{"compound": "hcp Ru", "space_group": "P63/mmc", "system": "at 6 GPa", "method": "EAM (force field)", "mean atomic volume [A^3/atom]": 13.4, "experiment": "Ru (P63/mmc) at ambient pressure: volume 13.57 Å³/atom (diffraction)"}
{"compound": "O4SnTi", "space_group": "Cmmm", "method": "SevenNet-l3i5 (machine-learned potential)", "mean atomic volume [A^3/atom]": 11.7}
{"compound": "BGaSb2", "space_group": "P-4m2", "method": "SevenNet-0+D3(BJ) (machine-learned potential)", "mean atomic volume [A^3/atom]": 22.3}
{"compound": "B2Ga4N3Sb3", "space_group": "Cm", "method": "GGA-PBEsol", "mean atomic volume [A^3/atom]": 16.4}
{"compound": "K2Se5Sn2", "space_group": "C2/c", "system": "pressurized to 3 GPa", "method": "DFT-LDA", "mean atomic volume [A^3/atom]": 25.7}
{"compound": "ordered MoSe1.5Te0.5", "space_group": "Imm2", "system": "under biaxial strain of -0.75% in the (010) plane", "method": "PET-MAD-S 1.6+D3(BJ) (machine-learned potential)", "mean atomic volume [A^3/atom]": 21.6}
{"compound": "Y4Sb2Te3", "space_group": "P-43m", "method": "GGA-PBE", "mean atomic volume [A^3/atom]": 41.1}
{"compound": "Sr2TiZrO6", "space_group": "P4/mmm", "system": "at 6 GPa", "method": "GGA-PBEsol", "mean atomic volume [A^3/atom]": 12.5}
{"compound": "HfO6RuSr2", "space_group": "I4/m", "method": "MACE-MPA-0 (machine-learned potential)", "mean atomic volume [A^3/atom]": 13.3}
{"compound": "ordered In0.5Al0.5P0.5Sb0.5", "space_group": "Pmm2", "method": "PET-OMat-S (machine-learned potential)", "mean atomic volume [A^3/atom]": 22.4}
{"compound": "KO6ScZr2", "space_group": "Amm2", "method": "SevenNet-0 (machine-learned potential)", "mean atomic volume [A^3/atom]": 14.6}
{"compound": "anatase-type ZrO2", "space_group": "I41/amd", "system": "+2% biaxial strain in the (001) plane", "method": "rigid-ion Morse (force field)", "mean atomic volume [A^3/atom]": 14.6, "experiment": "unstrained ZrO2 (P21/c): volume 11.70 Å³/atom (diffraction)"}